LiLa2RuO6 (P21/c), +2% uniaxial strain along [100], other dimensions held; DFT-HSE06; highest spin moment of any atom 2.137 μB [measured: unstrained LiLa2RuO6 (P21/c): ordered moment 2.2 μB (powder, for Ru, neutron diffraction)]
rhombohedral nickel(III) fluoride (R-3); DFT-r2SCAN; highest spin moment of any atom 1.560 μB
trigonal SnZrVS6 (P3m1); DFT-HSE06; highest spin moment of any atom 1.191 μB
monoclinic iron(III) arsenate (C2), at the lattice parameters of FePO4; DFT-PBEsol; highest spin moment of any atom 3.884 μB [measured: unstrained FeAsO4 (P21/c): ordered moment 4.01 μB (for Fe, 4.2 K, time-of-flight neutron powder diffraction)]
C6H14Cl4CoP2 (P21/c); DFT (LDA); highest spin moment of any atom 2.469 μB
NiC2N2SeS (Cm), spins up-up-down; LDA+U; highest spin moment of any atom 1.379 μB
monoclinic PtCuF4 (C2/m), at the lattice parameters of PtAgF4; WC (remark: doubtful: the smearing may have much effect on the result); highest spin moment of any atom 0.000 μB
Pu3Sn (P4mm), +1.5% biaxial strain in the (100) plane; HSE03 (remark: doubtful: the result may have an error that comes from the set-up or the analysis); highest spin moment of any atom 5.239 μB
Rb2CoF4 (I4/mmm), -1% uniaxial strain along [110]; DFT-HSE06; highest spin moment of any atom 2.787 μB
trigonal CeAg3Sb2 (P-3m1); DFT-PBEsol; highest spin moment of any atom 0.865 μB
monoclinic CsVSe2 (C2/c), ↑↓↑↓ spin stacking of (010) planes; DFT-HSE06 (remark: doubtful: a missing or small moment may come from starting with too little spin, or none); highest spin moment of any atom 0.000 μB
FePb2TaO6 (I4/m); DFT-HSE06 (remark: not the ground state); highest spin moment of any atom 4.241 μB [measured: FePb2TaO6 (alloy, R3m): ordered moment 3.08 μB (for Fe, 10 K, neutron powder diffraction)]
Rb2AgHoF6 (I4/m); r2SCAN+SOC; highest spin moment of any atom 3.810 μB; largest magnitude of the atomic orbital moment μL 0.954 μB
monoclinic BaFeSeO6 (C2), udud magnetic order; DFT-PBEsol; highest spin moment of any atom 1.631 μB; energy referenced to the calculation started from parallel spins 18.96 meV per Fe atom
rhombohedral MgNiSn2O6 (R3), ↑↓↑↓ spin stacking of (0001) planes; DFT-HSE06; highest spin moment of any atom 1.736 μB
rhombohedral ZnNiO2 (R3m), parallel spins; DFT-HSE06; highest spin moment of any atom 1.751 μB
SrMnSb2 (P4/nmm); DFT-r2SCAN; highest spin moment of any atom 4.261 μB [measured: SrMnSb2 (orthorhombic Pnma): ordered moment 3.8 μB (for Mn, neutron diffraction)]
tetragonal ScMnAsO (P4/nmm), udud magnetic order; SCAN+rVV10; highest spin moment of any atom 3.497 μB
tetragonal Na2FeH4 (I4/mmm); rMS-RPBEl (remark: doubtful: the cell isn't fully relaxed); highest spin moment of any atom 0.000 μB
tetragonal ferric antimonate (I4_1md); DFT-r2SCAN; highest spin moment of any atom 4.015 μB
cubic LuMn4Cu3O12 (Im-3), at the lattice parameters of LuV4Cu3O12; DFT-HSE06 (remark: doubtful); highest spin moment of any atom 3.260 μB
perovskite thallium manganese trifluoride, uniaxial [001] strain of -2%; DFT-HSE06; highest spin moment of any atom 4.616 μB [measured: unstrained TlMnF3 (Pm-3m): ordered moment 4.9 μB (for Mn, neutron powder diffraction)]
TbOF (Cmme), on the lattice of ErOF; PBEsol+U; highest spin moment of any atom 5.877 μB
MnRe2O8 (P-3m1), +0.5% biaxial strain in the (0001) plane; rVV10 (remark: not the ground state); highest spin moment of any atom 4.158 μB; strain-induced change in total energy 0.145 meV/atom; average in-plane stress (tensile positive) 0.291 GPa
stibivanite-2M (Sb2VO5), ferromagnetic; LAK; highest spin moment of any atom 1.053 μB
hexagonal TiNi7 (P-6m2), at the lattice parameters of VNi7; mBEEF; highest spin moment of any atom 0.718 μB
monoclinic MgV2P2O10 (C2/m), uniaxial [010] strain of +1%; DFT-PBEsol; highest spin moment of any atom 0.674 μB; strain-induced change in total energy 0.901 meV/atom; uniaxial stress (tension positive) 2.564 GPa
trigonal CsScMnI6 (P312), biaxially strained by +3% in the (0001) plane, cell otherwise fixed; B1WC; highest spin moment of any atom 4.478 μB
wolframite-type manganese(II) molybdate, biaxially strained by -2.25% in the (001) plane, cell otherwise fixed; PBEsol+U; highest spin moment of any atom 4.398 μB
orthorhombic Mg3MnO4 (Pmmm), biaxially strained by +1.6% in the (010) plane, cell otherwise fixed; DFT (LDA); highest spin moment of any atom 4.081 μB; magnetocrystalline anisotropy energy (positive for an easy axis) 0.009 meV/atom; magnetocrystalline anisotropy energy density (positive for an easy axis) 0.151 MJ/m³; orbital part of the moment on the most strongly magnetic element 0.003 μB; strain-induced change in total energy 5.705 meV/atom; average in-plane stress (tensile positive) 5.867 GPa
trigonal NaCrSe2 (P-3m1), at 4.5 GPa; DFT-r2SCAN; highest spin moment of any atom 3.023 μB; orbital part of the moment on the most strongly magnetic element 0.005 μB [measured: NaCrSe2 (R-3m) at ambient pressure: ordered moment 2.3 μB (for Cr, neutron diffraction)]
monoclinic CaCoS2O8 (C2/m), parallel spins; DFT (LDA); highest spin moment of any atom 2.510 μB